- YCo2Ge2 (I4/mmm): HSE06 cell volume per atom 15.4 A^3/atom
- Cr2FeS4 (No. 12), under 12 GPa: r²SCAN-L cell volume per atom 12.6 A^3/atom; vs experiment: Cr2FeS4 (Fd-3m) at ambient pressure: volume = 17.85 Å³/atom (diffraction)